DFT results

* AlInP2S2Zn2 [R3m, rhombohedral], 1 + 1 superlattice: PBEsol theoretical density 3.911 g/cc, avg. NN distance rNN 2.348 angstrom, lattice parameter a 3.919 angstrom, c-axis length 38.17 angstrom, average distance from In to its 4 nearest neighbors 2.470 angstrom, average distance from Al to its 4 nearest neighbors 2.357 angstrom
* anti-K2NiF4-type As2Ca4O: revPBE directional harmonic mean hole mass ⟨1/mh*⟩⁻¹ 0.350 m0
* CeLaS2Ta2 [P4mm, tetragonal]: LDA E_f -0.8 eV atom⁻¹
* CHfNZr [C2/m, monoclinic], 1 + 1 superlattice: r2SCAN+rVV10 DOS within ~0.4 eV of EF 0.232 states/eV per atom
* CNZr3 [R3m, rhombohedral]: PBEsol (remark: doubtful: it includes the strain energy of another functional's geometry) E_f -1.2 eV atom⁻¹
* CdBr2 (cadmium bromide), two-dimensional structure: PBE+D3 calculated minimum vertical band gap 3.247 eV
* Co2FeMn [Immm, orthorhombic]: r2SCAN calculated band gap 0.0 eV
* Sn2TeSSe2 [Cm], 1 + 1 superlattice: PBE+D3(BJ) DOS within ~0.4 eV of EF 0.226 states/eV per atom
* WTe2 (tungsten ditelluride), two-dimensional structure: r2SCAN (remark: doubtful: it includes the strain energy of another functional's geometry) E_f -0.1 eV atom⁻¹
* GeC (germanium carbide), two-dimensional structure, two layers, turned 180°, C over a hollow: rev-vdW-DF2 interlayer binding energy of the bilayer 0.301 J/m^2
* GaInSe2, two-dimensional structure, two layers, parallel, Se over In: PBE0@PBE calculated minimum vertical band gap 2.362 eV
* cubic cesium tin chloride: PBEsol directional harmonic mean hole mass ⟨1/mh*⟩⁻¹ 0.060 m0
* Ge2SSe2Sn2Te [Pm, monoclinic], 2 + 2 superlattice: MS2 (remark: doubtful: it includes the strain energy of another functional's geometry) E_f -0.2 eV atom⁻¹
* GaIn2Se4, two-dimensional structure, two layers, parallel, Se over Se: PBE+D3(BJ) lattice parameter a 4.075 angstrom, avg. NN distance rNN 2.580 angstrom, out-of-plane distance between the outermost atoms 24.42 angstrom, centre-to-centre interlayer spacing 14.09 angstrom
* PbI2 (lead iodide), two-dimensional structure, two layers, parallel, I over a deeper I: revPBE+D3 ionization energy 6.3 eV
* GaTe (gallium telluride), two-dimensional structure, two layers, turned 180°, Te over a hollow: r2SCAN+rVV10 ionization energy 5.0 eV
* Ba2Bi [I4/mmm, tetragonal]: r2SCAN calculated band gap 0.0 eV
* HfZrSn2O8 [P21], 2 + 2 superlattice: PBEsol E_f -2.6 eV atom⁻¹
* WS2, sheet, two layers, turned 180°, S over S: PBE+D3(BJ) ionization energy 5.5 eV
* BaAgBi [P63/mmc]: RPBE VRH shear modulus G 21.00 GPa, Hill Young's modulus EH 52.01 GPa, elastic stiffness c11 77.32 GPa, elastic stiffness c12 28.21 GPa, elastic stiffness c13 15.37 GPa, elastic stiffness c33 42.65 GPa
* Cu2Mg2SbSn [P-4m2, tetragonal], 1 + 1 superlattice: SCAN DOS within ~0.4 eV of EF 0.241 states/eV per atom
* Ba2Se3Sr2Te [P4mm, tetragonal], 2 + 2 superlattice: PET-OMat-S (machine-learned potential) E_f -1.9 eV atom⁻¹
* SnSe2 (tin diselenide) [I-42d, tetragonal]: PW91 (remark: doubtful: it relaxed to a cell whose proportions differ from the given one's by over 8%) volume 34 Å3/atom [experiment: SnSe2 (P-3m1): volume 25.74 Å³/atom (diffraction)]
* Ag2AlCu [P4/mmm, tetragonal]: EAM (force field) VRH shear modulus G 40.54 GPa, Hill Young's modulus EH 109.6 GPa, elastic stiffness c11 155.3 GPa, elastic stiffness c12 105.7 GPa, elastic stiffness c13 106.5 GPa, elastic stiffness c33 156.6 GPa